Computed values

## MnFe2Pd3Ni6 intermetallic [Pm, #6], +1.5% strain applied along the [001] axis
PBEsol results
volume per atom: 12.0 Å^3/atom

## GePd4Si3 [Pm, #6]
PBEsol results
volume per atom: 14.9 Å^3/atom

## Pb2Se3Sn4Te3 [P2/m, #10], -2.4% isotropic strain within the (001) plane
LAK results
volume per atom: 32.0 Å^3/atom

## Co4GeSi3 [R3, #146], -0.75% isotropic strain within the (0001) plane
PBE results
volume per atom: 11.2 Å^3/atom

## barium strontium titanium oxide Ba2SrTi3O9 [Pm, #6], +2.4% isotropic strain within the (001) plane
r²SCAN results
volume per atom: 13.0 Å^3/atom

## tantalum vanadium sulfide TaVS5 [Cmcm, #63], under 6 GPa
PET-MAD-S 1.6 (machine-learned potential) results
volume per atom: 22.1 Å^3/atom

## In [I4/mmm, #139], under 1 GPa
WC results
volume per atom: 25.3 Å^3/atom
measured: In (I4/mmm) at ambient pressure: volume = 26.02 Å³/atom (diffraction)

## α-Cl3CsPb
PBE+D3 results
volume per atom: 37.1 Å^3/atom
measured: volume = 35.22 Å³/atom (diffraction)

## As4In5P [R3m, #160]
PBE results
volume per atom: 29.0 Å^3/atom

## HgMg7Se6Te2 [Amm2, #38]
PET-OMAD-S (machine-learned potential) results
volume per atom: 28.1 Å^3/atom

## C2SiTi [P63mc, #186]
PET-OMat-S (machine-learned potential) results
volume per atom: 11.9 Å^3/atom

## AgCuAl2 intermetallic [Cm, #8], -0.8% strain applied along the [001] axis
vdW-DF results
volume per atom: 16.3 Å^3/atom

## GePd6Si2 [P-6, #174], +1.5% isotropic strain within the (0001) plane
MACE-MPA-0 (machine-learned potential) results
volume per atom: 14.9 Å^3/atom

## iron oxide Fe3O4 [Fd-3m, #227]
r²SCAN results
remark: doubtful
volume per atom: 10.8 Å^3/atom
measured: volume = 10.56 Å³/atom (diffraction)

## CN5Nb5Zr [P4mm, #99]
PET-OMat-S (machine-learned potential) results
volume per atom: 11.4 Å^3/atom

## In8N5P3 [P3m1], -1.5% biaxial strain in the (0001) plane
PET-OMat-S+D3(BJ) (machine-learned potential) results
volume per atom: 18.7 Å^3/atom

## cadmium titanium nitride CdTiN2 [R-3m, #166]
PET-OMat-S (machine-learned potential) results
volume per atom: 11.6 Å^3/atom

## tungsten molybdenum nitride W3MoN4 [Pmm2, #25], +1.6% isotropic strain within the (100) plane
PET-MAD-S 1.6 (machine-learned potential) results
volume per atom: 10.3 Å^3/atom

## C2PbSi [P3m1, #156]
PBEsol results
volume per atom: 14.0 Å^3/atom

## SrCdAsCl [Pmm2]
PBEsol results
volume per atom: 25.8 Å^3/atom

## hexagonal close-packed Y, +1.5% strain applied along the [11-20] axis
PET-OMat-S (machine-learned potential) results
volume per atom: 33.1 Å^3/atom
measured: unstrained Y (P63/mmc): volume = 33.01 Å³/atom (diffraction)

## CSi3 [P3m1, #156], +0.5% strain applied along the [0001] axis
GFN1-xTB (tight binding) results
volume per atom: 16.3 Å^3/atom

## Ge7Si [Cm, #8], +2% isotropic strain within the (010) plane
Tersoff (force field) results
volume per atom: 23.0 Å^3/atom

## zinc-blende GaAs [F-43m], at 3 GPa
GFN1-xTB (tight binding) results
volume per atom: 22.9 Å^3/atom
measured: GaAs (F-43m) at ambient pressure: volume = 22.59 Å³/atom (diffraction)

## L12 AgCu3, -2% isotropic strain within the (001) plane
AM05 results
volume per atom: 12.5 Å^3/atom

## aluminum indium nitride AlInN2 [Pmma, #51]
rev-vdW-DF2 results
volume per atom: 17.0 Å^3/atom

## PtCu3 intermetallic [Pm-3m, #221]
EAM (force field) results
volume per atom: 11.8 Å^3/atom

## 2H-CuGaO2
PBEsol+U results
volume per atom: 10.9 Å^3/atom
measured: CuGaO2 (R-3m): volume = 11.32 Å³/atom (diffraction)

## Ge4SnSiN8 [R3m], +1% biaxial strain in the (0001) plane
r²SCAN results
volume per atom: 10.3 Å^3/atom

## RuNiAl2 intermetallic [P4/mmm, #123], +0.8% strain applied along the [001] axis
PW91 results
volume per atom: 13.0 Å^3/atom

## indium aluminum oxide InAlO3 [R32, #155], -1.5% strain applied along the [1-100] axis
PBEsol results
volume per atom: 10.5 Å^3/atom

## LiCrO2 [C2/m]
rigid-ion Morse (force field) results
volume per atom: 8.8 Å^3/atom
measured: LiCrO2 (R-3m): volume = 8.76 Å³/atom (diffraction)